{"formula": "NaBi(1 1 0) surface", "sg": "P4/mmm", "case": "9.6 Å film", "xc": "r2SCAN+D4", "density of states within about 0.2 eV of the Fermi level [states/eV per atom]": 0.349}
{"formula": "Mg5ZnAl4N8", "sg": "P1", "xc": "PET-OMAD-S+D3(BJ) (machine-learned potential)", "shear modulus (Hill average) [GPa]": 80.85, "Young's modulus (Hill average) [GPa]": 203.3, "highest zone-centre vibration of the computed cell [cm⁻¹]": 801.6, "Poisson's ratio (Hill average)": 0.257, "longitudinal speed of sound in a polycrystal [km/s]": 8.332, "transverse speed of sound in a polycrystal [km/s]": 4.763}
{"formula": "fluorite-type niobium dihydride", "xc": "WC", "density of states within about 0.4 eV of the Fermi level [states/eV per atom]": 0.355}
{"formula": "hexagonal lanthanum oxide", "sg": "P-3m1", "case": "P dopant on an O site (P(O)) (4-fold site), 16.7% P", "xc": "DFT-r2SCAN", "net spin moment of the cell [μB]": 0.999, "largest spin moment on one atom [μB]": 0.665}
{"formula": "TiTaN2", "sg": "P-3m1", "xc": "r2SCAN+SOC", "density of states within about 0.2 eV of the Fermi level [states/eV per atom]": 0.562, "mean Fermi velocity [10⁵ m/s]": 3.464}
{"formula": "cesium nickel chloride(11-20) surface", "sg": "P6_3/mmc", "case": "10.6 Å film", "xc": "vdW-DF2", "net moment [μB per atom]": 0.40}
{"formula": "Cu3Al", "sg": "P4/mmm", "case": "neutral Cu-on-Al antisite defect (Cu(Al)), 32-atom cell", "xc": "DFT-PBEsol", "density of states within about 0.4 eV of the Fermi level [states/eV per atom]": 0.290}
{"formula": "PbCl2", "sg": "Fm-3m", "case": "(110) surface, 7.3 Å film", "xc": "DFT-HSE06", "electron affinity [eV]": 3.04}
{"formula": "ordered Sn0.75Ge0.25", "sg": "P-4m2", "xc": "MACE-MPA-0 (machine-learned potential)", "volume [Å³ per atom]": 32.3}
{"formula": "boron nitride", "sg": "Fmm2", "case": "neutral O interstitial (O(i)), 24-atom cell", "xc": "PBE0@PBE", "computed widest gap near the Fermi level [eV]": 5.268, "computed gap between filled and empty levels [eV]": 5.268, "observed": "undoped BN (phase not stated): band gap 6.4 eV (300 K, indirect)"}
{"formula": "rock-salt tin arsenide", "sg": "Fm-3m", "case": "P dopant on an As site (P(As)), 1 in 16", "xc": "DFT (LDA)", "substitution energy [eV]": 0.13}
{"formula": "potassium hydride(1 1 0) surface", "sg": "Fm-3m", "case": "15.9 Å film", "xc": "rev-vdW-DF2", "ionization potential [eV]": 3.58}
{"formula": "ordered Mo0.5W0.5O3", "sg": "P4mm", "xc": "DFT-PBE", "density [g/cm³]": 5.403, "mean distance to the nearest neighbour [Å]": 1.822, "lattice constant a [Å]": 5.331, "lattice constant c [Å]": 4.063, "mean distance from W to its 5 nearest neighbours [Å]": 1.883, "mean distance from Mo to its 5 nearest neighbours [Å]": 1.867}
{"formula": "CdZnS2", "sg": "P63mc", "xc": "DFT-PBE", "computed widest gap near the Fermi level [eV]": 1.302, "computed gap between filled and empty levels [eV]": 1.302}
{"formula": "Sb2S3", "sg": "Pnma", "xc": "PBE+D3(BJ)", "mean electron mass [electron masses]": 0.52}
{"formula": "Al4TeSe2S", "sg": "P3m1", "case": "neutral S vacancy, 32-atom cell, from the pure elements", "xc": "SevenNet-l3i5+D3(BJ) (machine-learned potential)", "defect formation energy [eV]": 3.70}
{"formula": "cupric oxide", "sg": "P4_2/mmc", "xc": "PBE+D3(BJ)", "density of states within about 0.2 eV of the Fermi level [states/eV per atom]": 0.559, "mean Fermi velocity [10⁵ m/s]": 2.950}
{"formula": "MgZnO2", "sg": "R3m", "case": "(11-20) surface, 8.2 Å film", "xc": "DFT-PBEsol", "ionization potential [eV]": 5.60}
{"formula": "SrPb3", "sg": "Pm-3m", "xc": "DFT-PBEsol", "volume [Å³ per atom]": 30.1, "observed": "SrPb3 (P4/mmm): volume 30.84 Å³/atom (diffraction)"}
{"formula": "monoclinic NbTe2", "sg": "C2/m", "xc": "DFT-PBEsol", "density of states within about 0.4 eV of the Fermi level [states/eV per atom]": 0.413}
{"formula": "face-centered cubic aluminum(1 1 0) surface", "case": "9.9 Å film", "xc": "DFT-r2SCAN", "remark": "doubtful: it includes the strain energy of another functional's geometry", "surface energy [J/m²]": 1.14, "observed": "Al (Fm-3m): mean surface energy 0.98 J/m² (solid-vapor surface)"}
{"formula": "CdZnSn2O6", "sg": "R3", "case": "neutral Zn-on-Cd antisite defect (Zn(Cd)), 40-atom cell, from the pure elements", "xc": "DFT-PBE", "defect formation energy [eV]": -0.30}
{"formula": "wurtzite indium nitride(10-10) surface", "case": "15.5 Å film", "xc": "DFT-PBE", "electron affinity [eV]": 4.98, "observed": "InN (P63mc): electron affinity 5.8 eV"}
{"formula": "Zn3SeTe2(11-20) surface", "sg": "P3m1", "case": "6.3 Å film", "xc": "RPBE", "ionization potential [eV]": 5.22}
{"formula": "Hf2Zr2Se3S5", "case": "2D sheet", "xc": "DFT-PBE", "electron affinity [eV]": 5.21}
{"formula": "ordered TiGe0.5Si1.5(1 0 0) surface", "sg": "C2", "case": "4.2 Å film", "xc": "DFT-r2SCAN", "work function [eV]": 4.29}
{"formula": "PbFCl-type BaFI(1 0 0) surface", "case": "9.2 Å film", "xc": "PBE+D3(BJ)", "remark": "doubtful: it includes the strain energy of another functional's geometry", "surface energy [J/m²]": 0.46}
{"formula": "CuAg3Br4", "sg": "P-43m", "xc": "PET-MAD-S 1.6+D3(BJ) (machine-learned potential)", "volume [Å³ per atom]": 27.6}
{"formula": "MnTaSe2Te2", "sg": "P-6m2", "case": "Pb dopant on a Mn site (Pb(Mn)), 1 in 4", "xc": "DFT (LDA)", "remark": "not the ground state", "density of states within about 0.4 eV of the Fermi level [states/eV per atom]": 0.702, "spin polarisation near the Fermi level [%]": -1.92, "largest spin moment on one atom [μB]": 2.567}
{"formula": "L12 Ni3Pd", "sg": "Pm-3m", "xc": "DFT-r2SCAN", "net moment [μB per atom]": 0.69, "observed": "Ni0.75Pd0.25 (alloy, Fm-3m): saturation moment per atom 0.59 μB"}
{"formula": "TiW2B6", "sg": "R-3m", "case": "neutral H interstitial (H(i)), 36-atom cell", "xc": "r2SCAN+SOC", "density of states within about 0.4 eV of the Fermi level [states/eV per atom]": 0.352}
{"formula": "InGaNAs(11-20) surface", "sg": "R3m", "case": "5.6 Å film", "xc": "DFT-r2SCAN", "ionization potential [eV]": 4.90}